DFT results

Calculations on trigonal Ba3SbTe (P3m1) with vdW-DF3-opt2 yield a volume of 51.7 Å³ per atom.
Calculations on CsZr3InSb4 (P6/mmm) with r2SCAN+rVV10 yield a volume of 29.4 Å³ per atom.
Calculations on calcium metaborate(II) with DFT-r2SCAN yield a volume of 10.3 Å³ per atom. Experiment gives it a volume of 10.35 Å³/atom (diffraction).
With DFT-r2SCAN, we obtain for orthorhombic intermetallic SrCoAl4 (Cmcm) a volume of 18.6 Å³ per atom.
Calculations on monoclinic Cs3Pt2Se4 (cesium platinum selenide) (C2/c) with DFT-PBEsol yield a volume of 34.8 Å³ per atom.
Calculations on chalcopyrite-type CuPN2 with DFT-r2SCAN yield a volume of 9.6 Å³ per atom.
Calculations on monoclinic BaSrZrWO4N2 (Cc) with r2SCAN+rVV10 yield a volume of 14.4 Å³ per atom.
Calculations on orthorhombic intermetallic RhIrPt (Pmmn) with DFT-r2SCAN yield a volume of 14.4 Å³ per atom.
With DFT-r2SCAN, we obtain for hexagonal intermetallic Sc4NiAu3Pb4 (P63mc) a volume of 21.9 Å³ per atom.
With r2SCAN+rVV10, we obtain for rhombohedral tin sesquiselenide (Sn2Se3) (R-3m) a volume of 27.0 Å³ per atom.
With DFT-HSE06, we obtain for tetragonal BiCu2BS4 (I-4) a volume of 19.1 Å³ per atom.
Calculations on Li2H4TeO6 (C2/m) with r2SCAN+rVV10 yield a volume of 8.2 Å³ per atom.
With vdW-DF-cx, we obtain for rhombohedral BTe (R-3m) a volume of 20.4 Å³ per atom.
With DFT-r2SCAN, we obtain for Ca5Ir2ICl (Aea2) a volume of 28.6 Å³ per atom.
With DFT-r2SCAN, we obtain for monoclinic TlSbO4 (P21/c) a volume of 12.9 Å³ per atom.
Calculations on cubic Cu4TiTe4 (copper titanium telluride) (P-43m) with DFT-r2SCAN yield a volume of 23.8 Å³ per atom.